First-principles data

When VCaLiO4 in Cmcm is calculated with r2SCAN meta-GGA, the formation enthalpy is -2.79 eV atom⁻¹.
When TaI2Cl2 in Immm is calculated with r2SCAN+rVV10, the computed Kane energy EP of the lowest direct interband transition is 0.04 eV.
We ran r2SCAN meta-GGA on NiLiH2 in P4/mmm and found that its calculated density is 3.95 g cm⁻³, its E_compound − E_competing phases is 57 meV atom⁻¹, its E_coh is 2.97 eV atom⁻¹ and its DOS at the Fermi level is 0.17 per eV per atom.
When YbTl in Pm-3m is calculated with isotropic Eliashberg theory in PBEsol, the superconducting Tc within the isotropic approximation to Eliashberg theory is 0.0 K.
When ThZrTe2 in P4/mmm is calculated with r2SCAN+rVV10, the calculated density is 9.41 g cm⁻³, the E_coh is 5.37 eV atom⁻¹ and the DOS at the Fermi level is 0.389 per eV per atom.
When HCN in Imm2 is calculated with BSE on r2SCAN, the linear dichroism in N K-edge XAS is 15.902 Mb and the E_CBM − E_peak for the first N K-edge XANES peak (BSE) is 6.4 eV.
We ran r2SCAN+rVV10 on ZnAgCsS2 in Cmme and found that its formation enthalpy is -0.93 eV atom⁻¹.
When YPt2In in P63/mmc is calculated with r2SCAN meta-GGA, the computed band-gap energy is 0.00 eV.
When MgAs2O6 in P-31m is calculated with r2SCAN meta-GGA, the ε∞ is 3.45, the lowest Γ-point optical vibrational wavenumber is 196 cm⁻¹, the top of the phonon spectrum at Γ with the LO–TO correction applied is 793 cm⁻¹ and the mean polar phonon frequency is 354 cm⁻¹.
When K5Na2Se in P-3m1 is calculated with r2SCAN meta-GGA, the calculated density is 1.16 g cm⁻³, the E_compound − E_competing phases is 107 meV atom⁻¹, the E_coh is 1.50 eV atom⁻¹ and the DOS at the Fermi level is 0.50 per eV per atom.
When alpha-BiLi is calculated with r2SCAN+rVV10, the cell volume per atom is 23.5 Å3/atom.
When ReSrN3 in R3c is calculated with r2SCAN meta-GGA, the cell volume per atom is 12.9 Å3/atom.
We ran r2SCAN meta-GGA on Rb13S2 in R-3 and found that its calculated density is 1.57 g cm⁻³, its E_coh is 1.47 eV atom⁻¹ and its DOS at the Fermi level is 0.634 per eV per atom.
We ran the Bethe-Salpeter equation (on r2SCAN's bands) on rhombohedral CsGeCl3 in R3m and found that its S1 exciton binding energy (BSE) is 0.179 eV, its energy offset ΔE of the lowest optically bright exciton from the lowest singlet state is 0.000 meV, its offset above S1 of the lowest singlet exciton that is not optically dark is 0.000 meV, its total oscillator strength f_tot of the first bright exciton is 0.56 per nm³, its polarization-maximized oscillator strength of the lowest bright excitonic transition is 0.8 per nm³ and its E(S1) − E(T1) is 80.9 meV.
We ran r2SCAN meta-GGA on Sc3Li3Ge2As in P-62m (remark: the magnetic order is undecided) and found that its maximum atomic magnetic moment μ_max is 0.14 μ_B, its volume magnetization μ0M is 0.05 T, its absolute value of the spin polarization at EF is 68 % and its energy by which FM order is favored over the best competing order is 3 meV per magnetic atom.
When GdP5 in P21/m is calculated with r2SCAN meta-GGA, the cell volume per atom is 20.7 Å3/atom. Experiment gives GdP5 (P21/m) a volume of 20.33 Å³/atom (diffraction).
When orthorhombic PdS2 in Pbca is calculated with HSE06 with spin-orbit coupling, the computed band-gap energy is 0.86 eV. As measured, PdS2 (Pbca) has a band gap of 0.7 eV.
When TiPbO3 in Amm2 is calculated with r2SCAN meta-GGA, the calculated density is 7.99 g cm⁻³, the E_compound − E_competing phases is 10 meV atom⁻¹ and the E_coh is 5.74 eV atom⁻¹. Experiment gives TiPbO3 (tetragonal, P4mm) a density of 7.999 g/cm³ (single crystal).
When NbNaO2F2 in Cmc21 (no spin) is calculated with r2SCAN+rVV10, the formation enthalpy is -3.10 eV atom⁻¹.
When YLiSe2 in R3m is calculated with r2SCAN+rVV10, the net magnetic moment μ is 0.00 μB/atom.
We ran r2SCAN meta-GGA on Ta2O5 in C2/c and found that its calculated density is 7.59 g cm⁻³, its E_compound − E_competing phases is -109 meV atom⁻¹ and its E_coh is 7.39 eV atom⁻¹. As measured, Ta2O5 (phase not stated) has a cohesive energy of 7.16 eV per atom (atomization enthalpy at 298 K, from measured heats, thermochemical cycle). As measured, Ta2O5 (β, orthorhombic) has a density of 8.18 g/cm³.
When GaCa2SiC6 in R3m is calculated with r2SCAN meta-GGA, the planar-surface αs is 55 %, the plasmonic quality factor −ε1/ε2 at 800 nm is 0.00, the spectral reflectance at 800 nm is 38 %, the T_vis (daylight, 10 nm thick film) is 47 % and the reflectance difference between polarizations at 800 nm is 21 points.
We ran a learned potential, Reuss's bound at 300 K, on a structure that the potential relaxed and DFT didn't on ScNbSnB2 in P3m1 and found that its bulk modulus in the Reuss approximation at 300 K computed with a machine-learned force field is 153.5 GPa.
We ran r2SCAN+rVV10 on SmRbSe2 in R-3m (remark: 4f levels left out) and found that its computed direct gap Eg^dir is 2.82 eV.